Calculated properties

Ti2Mo2CN3 (Imm2) by RPA@r2SCAN -> energy of formation -0.8 eV per atom
FeSi-type ruthenium monosilicide, -0.5% strain applied along the [110] axis by r²SCAN -> calculated band gap 0.3 eV [experiment: unstrained RuSi (P213): band gap = 0.26 eV (electrical transport)]
tin arsenide (P6_3/mmc) by PET-OMAD-S (machine-learned potential) -> elastic constant C44 41.94 GPa, Poisson's ratio (Hill average) 0.302, longitudinal speed of sound in a polycrystal 3.971 km/s, transverse speed of sound in a polycrystal 2.115 km/s, elastic Debye temperature 244.8 K [experiment: SnAs (Fm-3m): Debye temperature = 204 K (single crystal, calorimetric, T^3 term of low-temperature specific heat)]
BeHgCdTe3 (Imm2) by GAM -> energy of formation 0.0 eV per atom
EuGe2-type barium disilicide, under +1.8% shear between [0001] and [1-100] by PET-MAD-S 1.6 (machine-learned potential) (remark: without LO-TO splitting) -> top optical phonon 411 cm⁻¹ [experiment: BaSi2 (orthorhombic, Pnma): highest zone-centre phonon = 486 cm⁻¹ (film, Raman microscopy)]
rubidium niobate (R3m), using the KNbO3 cell parameters by r²SCAN -> calculated band gap 2.7 eV
SrRhGa (P4/nmm) by PBEsol -> volume 23 Å³ per atom
InAl4Sb5 (I-4m2), under biaxial strain of -2.4% in the (001) plane by PBEsol -> calculated smallest direct gap 1.064 eV
Hg2Cd2SeTe3 (Fmm2) by optPBE-vdW -> lowest optical phonon at the zone centre (negative if imaginary) 17.14 cm⁻¹
KNaLiVS4 (I-4) by SevenNet-l3i5 (machine-learned potential) -> lowest optical phonon at the zone centre (negative if imaginary) 64.55 cm⁻¹
CoSiN2 (P6_3/mmc) by HSE06 -> lowest optical phonon at the zone centre (negative if imaginary) 90.85 cm⁻¹
SiSn (P3m1) by PBEsol -> resistivity times mean free path, ρλ (along c) 154.2 10⁻¹⁶ Ω m²
AgCu2SbTe4 (I-42m), external pressure of 2 GPa by PBEsol -> lowest optical phonon at the zone centre (negative if imaginary) 33.03 cm⁻¹
MoN2F4 (P-1) by rVV10 -> lowest optical phonon at the zone centre (negative if imaginary) 28.24 cm⁻¹
Al3PNSb (P3m1) by PBEsol -> calculated band gap 0.0 eV
LaYCu2O4 (P-3m1) by r2SCAN+D3(BJ) -> lowest optical phonon at the zone centre (negative if imaginary) 31.70 cm⁻¹, mean electronic relative permittivity 4.645, long-wavelength refractive index (mean over directions) 2.155, birefringence (extraordinary less ordinary index) -0.142
Ti3V3C5N (P4/mmm) by HSE12 -> density of states within about 0.4 eV of the Fermi level 0.308 states/eV per atom
ZnAu (R-3m), superlattice with a 1 + 1 repeat by r2SCAN-L -> calculated band gap 0.0 eV [experiment: ZnAu (CsCl type, Pm-3m): band gap = 0 eV (a metal, no gap)]
SrPtSi3 (Fmm2) by HSEsol -> volume 18 Å³ per atom
WTi3N4 (P3m1) by AM05 -> calculated band gap 0.0 eV
Zr2VTa (R-3m) by r²SCAN (remark: not the ground state) -> calculated band gap 0.0 eV
ScPS2Se2 (C2) by HSE06 -> mean electron mass 0.94 electron masses
PtCuNi2 (P4/mmm) by r2SCAN+rVV10 -> calculated band gap 0.0 eV
Pt4InGa3Ge4 (P-43m) by mBEEF -> density of states within about 0.4 eV of the Fermi level 0.298 states/eV per atom